First-principles data

PBEsol gives orthorhombic LaCuAuGaGe in Imm2, orthorhombic (1 + 1 superlattice) a transverse speed of sound in a polycrystal of 2.107 km/s and an elastic Debye temperature of 263.0 K. AM05 gives TaRh2Ni in Amm2 (remark: doubtful: the average over energy may be far from the value at the Fermi level itself, and can even change the other way) a density of states within about 0.4 eV of the Fermi level of 0.720 states/eV per atom. MACE-MPA-0 (machine-learned potential) gives CoPt2NiAl4 in Pmmm (remark: doubtful: it relaxed to a cell whose proportions differ from the given one's by over 8%) an energy of formation of -0.78 eV per atom. HSE06 predicts that Cs2AgCuTe2 in P-6m2 has a volume of 36.2 Å³ per atom. mBEEF gives tetragonal NdPt2Si2 in I4/mmm, tetragonal a volume of 17.3 Å³ per atom. HSE06+D3 gives PNBrCl in Cm (1 + 1 superlattice) a mean distance from Cl to its nearest neighbour of 1.996 Å and a mean distance from Br to its nearest neighbour of 2.181 Å. HSE06 predicts that rhombohedral CdHgC2N4 in R-3m, rhombohedral (1 + 1 superlattice) has a volume of 13.7 Å³ per atom. HSE06+D3 gives a sheet of SrH2S2 (two layers, turned 180°, H over S) a calculated smallest direct gap of 4.867 eV and a binding energy of the two layers of 0.157 J/m². HSE06 gives orthorhombic calcium metastannate in Cmcm, orthorhombic a mean electron mass of 0.34 electron masses. r2SCAN-L gives orthorhombic Ni2MnFe in Pmma, orthorhombic (2 + 2 superlattice) (remark: not the ground state) a net moment of 1.36 μB per atom. PBEsol predicts that CuAu-ordered AlGaN2 in P-4m2, tetragonal (1 + 1 superlattice) has a density of 4.744 g/cm³, a mean distance to the nearest neighbour of 1.908 Å, a lattice constant a of 3.142 Å, a lattice constant c of 4.423 Å, a mean distance from Ga to its 4 nearest neighbours of 1.948 Å and a mean distance from Al to its 4 nearest neighbours of 1.895 Å. MACE-MPA-0 (machine-learned potential) predicts that monoclinic AgCuAuI2Br2 in C2, monoclinic (1 + 1 superlattice) has an energy of formation of -0.32 eV per atom. r2SCAN predicts that tetragonal Sc2SeSF2 in P4mm, tetragonal (1 + 1 superlattice) has a volume of 14.5 Å³ per atom. WC predicts that hexagonal IrGe in P63/mmc, hexagonal has a density of states within about 0.4 eV of the Fermi level of 0.363 states/eV per atom. r2SCAN gives tetragonal LaCoGeP in P4/nmm, tetragonal a volume of 19.7 Å³ per atom. GW (G₀W₀@HSE06) predicts that orthorhombic BeMg2SSe2 in Imm2, orthorhombic has a calculated band gap of 4.56 eV. r2SCAN+rVV10 predicts that B11 TiAu in P4/nmm, tetragonal (remark: doubtful: it includes the strain energy of another functional's geometry) has an energy of formation of -0.48 eV per atom. MACE-MPA-0 (machine-learned potential) gives orthorhombic Ni3Sn in Pmmn, orthorhombic a volume of 12.9 Å³ per atom. Measurements on Ni3Sn (Fm-3m) find a volume of 13.37 Å³/atom (diffraction). HSE06+D3 predicts that a sheet of GaSe (two layers, parallel, Se over a deeper Se) has an ionization potential of 5.95 eV. MACE-MPA-0 (machine-learned potential) predicts that orthorhombic CeAuSbBi in Pmm2, orthorhombic has a shear modulus (Hill average) of 30.07 GPa, a Young's modulus (Hill average) of 77.39 GPa, a highest zone-centre vibration of the computed cell of 125.5 cm⁻¹, a Poisson's ratio (Hill average) of 0.287, a longitudinal speed of sound in a polycrystal of 3.079 km/s and a transverse speed of sound in a polycrystal of 1.684 km/s. MS2 gives tetragonal Ta2WAl in P4/mmm, tetragonal a density of states within about 0.4 eV of the Fermi level of 0.587 states/eV per atom. PBEsol gives trigonal Ni4BC in P-3m1, trigonal (2 + 2 superlattice) a density of states within about 0.4 eV of the Fermi level of 0.476 states/eV per atom. PBEsol gives monoclinic Pt3PdCoNiSi3Ge3 in Pm, monoclinic (1 + 1 superlattice) a volume of 14.0 Å³ per atom. r2SCAN gives Zn2SeS in P-4m2 (4 + 4 superlattice) a volume of 21.1 Å³ per atom.